First-principles data

Calculations on Cu2O (cuprous oxide) in #227 with DFT-HSE06 yield a calculated band gap of 2.6 eV. In the lab, Cu2O (cuprite, Pn-3m) shows a band gap of 2.1 eV.
With HSEsol, we obtain for ordered MgTe0.75S0.25 in #25 a calculated band gap of 2.6 eV.
With HSE06 with spin-orbit coupling, we obtain for RbCuTe in P63/mmc a calculated band gap of 1.3 eV.
With DFT-HSE06, we obtain for AgK2O4Sb in #123 a calculated band gap of 1.4 eV.
Calculations on xenotime-type scandium arsenate with DFT-HSE06 yield a calculated band gap of 6.0 eV.
With G0W0 with spin-orbit coupling, we obtain for Ba3In2O6 in #139 a calculated band gap of 2.5 eV. Experimentally, it has a band gap of 2.8 eV (tetragonal, powder).
With DFT-r2SCAN, we obtain for Al3Mo in #71 a calculated band gap of 0.0 eV. Experiment gives Al3Mo (phase not stated) a band gap of 0 eV (metallic, no gap).
Calculations on BaLiSb in #194 with G0W0 with spin-orbit coupling yield a calculated band gap of 1.5 eV.
With DFT-r2SCAN, we obtain for tetragonal molybdenum monoboride a calculated band gap of 0.0 eV. In the lab, it shows a band gap of 0 eV (α, metallic, no gap).
Calculations on BBe4C3NSi3 in #160 with HSE06 with spin-orbit coupling yield a calculated band gap of 1.4 eV.
With DFT-r2SCAN, we obtain for Lu12NO41PZr11 in #1 a calculated band gap of 3.8 eV.
With DFT-HSE06, we obtain for wurtzite ZnS in P63mc a calculated band gap of 3.5 eV. In the lab, it shows a band gap of 3.91 eV (2H, 2 K, gap at Gamma).
With DFT-HSE06, we obtain for NiCoTaTe2 in Pnma a calculated band gap of 0.0 eV.
Calculations on CaO6PtTe in #149 with DFT-HSE06 yield a calculated band gap of 4.1 eV.
With r²SCAN+rVV10, we obtain for Se33S4 in C2 a calculated band gap of 1.1 eV.
With r²SCAN+rVV10, we obtain for SnTaS3 in P-1 a calculated band gap of 0.0 eV.
Calculations on Be3HgTe4 in #115 with G0W0 with spin-orbit coupling yield a calculated band gap of 1.8 eV.
Calculations on La2O7Te2 in #227 with DFT-HSE06 yield a calculated band gap of 2.4 eV.
Calculations on Ge5N8Zn2 in #111 with DFT-HSE06 yield a calculated band gap of 2.9 eV.
With r²SCANh, we obtain for Be8GaTe12Zn3 in #1 a calculated band gap of 1.0 eV.
Calculations on ordered Mg0.25Hg0.5Cd0.25Ge0.5Si0.5P2 in #81 with DFT-r2SCAN yield a calculated band gap of 1.5 eV.
With DFT-HSE06, we obtain for Be10C4MgN2 in #166 a calculated band gap of 2.4 eV.
With DFT-HSE06, we obtain for BiCs2InS4 in #13 a calculated band gap of 2.6 eV.
Calculations on tetragonal lithium manganese(III) oxide with r²SCANh yield a calculated band gap of 2.8 eV.
With DFT-r2SCAN, we obtain for As4HNi4Zn4 in #8 a calculated band gap of 0.0 eV.
With r²SCAN+rVV10, we obtain for Ca3LaSb3 in #148 a calculated band gap of 0.6 eV.
Calculations on Ag8Bi7Br48Cs16Tl in #225 with HSEsol yield a calculated band gap of 1.4 eV.
Calculations on Ru3Al2Si3 in P-4n2 with DFT-HSE06 yield a calculated band gap of 0.9 eV.
With DFT-HSE06, we obtain for AlVO4 in C2/m a calculated band gap of 3.9 eV.
Calculations on Ca12GeHf5O24 in #2 with DFT-HSE06 yield a calculated band gap of 5.1 eV.
Calculations on IrZnZr in #63 with DFT-r2SCAN yield a calculated band gap of 0.0 eV.
Calculations on K3Ta(O2)4 in I-42m with PBE0 yield a calculated band gap of 6.2 eV.